In experiments on Li2TiO3 (C2/c), the volume is 8.86 Å³/atom (diffraction). r2SCAN+U predicts that the lithium titanium oxide Li2TiO3 in No. 12 has an atomic volume of 8.8 Å3/atom. When LuTe (Fm-3m) is measured, the volume is 26.48 Å³/atom (diffraction). r2SCAN+rVV10 predicts that NaCl-type LuTe has an atomic volume of 26.9 Å3/atom. DFT (r2SCAN) predicts that intermetallic Zr5FeSn2 in No. 140 has an atomic volume of 21.4 Å3/atom. r2SCAN+rVV10 gives MgVO2 in P-3m1 an atomic volume of 9.5 Å3/atom.